Calculated properties

Task: estimate the LDA result for CdPb₂Cl₆ (#162).
Answer: average electron effective mass 0.40 m_e

Task: estimate the vdW-DF2 result for the (110) surface of L10 NiZn (#123) (film 3.8 angstroms in thickness) (remark: doubtful: it includes the strain energy of another functional's geometry).
Answer: surface energy 1.36 J/m²

Q: What does rev-vdW-DF2 give for gallium on the silicon site (Ga_Si) (next to 2 Nb, 6 Si and 4 Ta) in ordered Nb₀.₅Ta₀.₅Si (#25) (25% Ga doping)?
A: The mean density of states in a window of roughly ±0.4 eV centred on E_F is 0.424 states/eV per atom.

Measurements on MgTa2O6 (P42/mnm) find an optical gap of 4.28 eV (at an unstated temperature, from the absorption edge in transmission, on a single crystal).
Q: What does HSE06@PBE give for the (001) surface of trirutile magnesium tantalate (film 18.4 angstroms in thickness)?
A: The calculated lowest direct band-gap energy E_dir is 4.706 eV.